First-principles data

r2SCAN meta-GGA gives tetragonal Zr2Au in #139 a volume of 21.1 Å^3/atom. As measured, Zr2Au (I4/mmm) has a volume of 20.52 Å³/atom (diffraction).
r2SCAN+rVV10 predicts that ZrMo2O8 in C2/c has a volume of 12.9 Å^3/atom. Experiment gives it a volume of 13.00 Å³/atom (diffraction).
r2SCAN+rVV10 predicts that rhombohedral S in #148 has a volume of 23.1 Å^3/atom. Experiment gives it a volume of 23.56 Å³/atom (183 K, diffraction).
r2SCAN meta-GGA predicts that tetragonal Ti5Te4 in #87 has a volume of 23.2 Å^3/atom. Experimentally, it has a volume of 21.65 Å³/atom (diffraction).
r2SCAN meta-GGA gives orthorhombic La3Ni2Ge2 in #71 a volume of 23.7 Å^3/atom.
r2SCAN meta-GGA gives orthorhombic Ba2Ir5B4 in #69 a volume of 15.2 Å^3/atom.
HSE06 hybrid DFT predicts that orthorhombic Ag2GeO3 in #19 has a volume of 14.7 Å^3/atom.
r2SCAN+rVV10 gives orthorhombic Na2SiO3 in #36 a volume of 12.6 Å^3/atom. Experiment gives Na2SiO3 (Cmc21) a volume of 12.58 Å³/atom (diffraction).
r2SCAN meta-GGA predicts that tetragonal Sc3Mg2Pd3 in #123 has a volume of 18.7 Å^3/atom.
rev-vdW-DF2 gives hexagonal CaZnSn in #194 a volume of 24.2 Å^3/atom. When CaZnSn (P63mc) is measured, the volume is 23.86 Å³/atom (diffraction).
r2SCAN+rVV10 gives orthorhombic Ga4Te3 in #58 a volume of 26.4 Å^3/atom.
r2SCAN meta-GGA predicts that orthorhombic Mg2Ni2Ge in #71 has a volume of 15.1 Å^3/atom.
r2SCAN+rVV10 gives Y4AuTe3 in Cmmm a volume of 28.5 Å^3/atom.
r2SCAN meta-GGA predicts that cubic BaPtSi in #198 has a volume of 24.8 Å^3/atom.
r2SCAN+rVV10 gives monoclinic NdYI3 in #12 a volume of 37.9 Å^3/atom.
r2SCAN meta-GGA predicts that tetragonal Co4Zn in #87 has a volume of 11.2 Å^3/atom.
optB86b-vdW gives orthorhombic LaTeCl in #62 a volume of 28.0 Å^3/atom.
r2SCAN meta-GGA predicts that NdFe2Ge2 in I4/mmm has a volume of 17.6 Å^3/atom.
r2SCAN+rVV10 predicts that orthorhombic Ba2BiInS5 in #36 has a volume of 27.2 Å^3/atom. Experiment gives Ba2BiInS5 (Cmc21) a volume of 27.36 Å³/atom (293 K, diffraction).
r2SCAN meta-GGA gives Hg3BeSe4 in I-42m a volume of 25.8 Å^3/atom.
r2SCAN meta-GGA gives cubic Sc4S3 in #221 a volume of 19.3 Å^3/atom.
r2SCAN meta-GGA predicts that Zr5Rh2In4 in Pbam has a volume of 20.6 Å^3/atom. Experimentally, it has a volume of 20.23 Å³/atom (diffraction).
r2SCAN+U gives Tl2Mn3F8 in C2/m a volume of 17.7 Å^3/atom.
r2SCAN+rVV10 gives monoclinic AgMgGaTe3 in #8 a volume of 31.3 Å^3/atom.
r2SCAN meta-GGA gives Sr2Au6Ge3 in R-3c a volume of 21.2 Å^3/atom.
r2SCAN+rVV10 gives tetragonal Zn3BeSe4 in #121 a volume of 20.9 Å^3/atom.
r2SCAN+rVV10 gives CuAu-ordered GaAlAs2 in #115 a volume of 22.6 Å^3/atom.
r2SCAN meta-GGA gives orthorhombic PbGa2O4 in #40 a volume of 15.2 Å^3/atom. As measured, it has a volume of 15.07 Å³/atom (diffraction).
r2SCAN meta-GGA gives rhombohedral Y3Pd4 in #148 a volume of 20.6 Å^3/atom.
r2SCAN meta-GGA gives cubic Ti3WN4 in #221 a volume of 9.6 Å^3/atom.
r2SCAN meta-GGA gives AlF3 in Pm-3m a volume of 11.6 Å^3/atom. As measured, AlF3 (R-3c) has a volume of 10.90 Å³/atom (diffraction).
r2SCAN meta-GGA gives monoclinic HfZr5N4 in #12 a volume of 14.5 Å^3/atom.